We ran MACE-MPA-0 (machine-learned potential) on L11 PdPt and found that its volume per atom is 15.5 Å³ per atom. We ran Stillinger-Weber (force field) on Zn2SSe (P3m1, no. 156) (under biaxial strain of -1.5% in the (0001) plane) and found that its volume per atom is 21.0 Å³ per atom. We ran MEAM (force field) on hexagonal close-packed Ni and found that its volume per atom is 10.9 Å³ per atom. Measurements on Ni (Fm-3m) find a volume of 10.94 Å³/atom (293 K, diffraction). When GaScN2 (P3m1, no. 156) is calculated with optB88-vdW, the volume per atom is 13.2 Å³ per atom. We ran PET-OMat-S (machine-learned potential) on C15 TaV2 (Fd-3m) (-0.8% uniaxial strain along [111]) and found that its volume per atom is 15.1 Å³ per atom. When unstrained TaV2 (Fd-3m) is measured, the volume is 15.29 Å³/atom (diffraction). We ran DFT (PBE) on GeSiO4 (Fmmm, no. 69) (under 3 GPa) and found that its volume per atom is 19.6 Å³ per atom. We ran PET-MAD-S 1.6 (machine-learned potential) on HfN (P6_3/mmc, no. 194) (P = 5 GPa, initial structure type NiAs) and found that its volume per atom is 11.7 Å³ per atom. Measurements on HfN (Fm-3m) at ambient pressure find a volume of 11.53 Å³/atom (diffraction). We ran DFT (PBE) on ferrite (Fe) and found that its volume per atom is 11.4 Å³ per atom. In the lab, it shows a volume of 11.73 Å³/atom (diffraction). We ran rigid-ion Morse (force field) on SnSi3O8 (C2, no. 5) (uniaxial strain ε = +1% along [001]) and found that its volume per atom is 15.0 Å³ per atom. We ran MEAM (force field) on Co5Pd3 (C2/m, no. 12) (uniaxial strain ε = -1.5% along [010]) and found that its volume per atom is 12.7 Å³ per atom. We ran PET-OMat-S (machine-learned potential) on Nb3V3Ru2 (R3m, no. 160) and found that its volume per atom is 15.3 Å³ per atom. When Mg3CdZn2O6 (Cm, no. 8) (under biaxial strain of -1% in the (001) plane) is calculated with SevenNet-0 (machine-learned potential), the volume per atom is 12.9 Å³ per atom.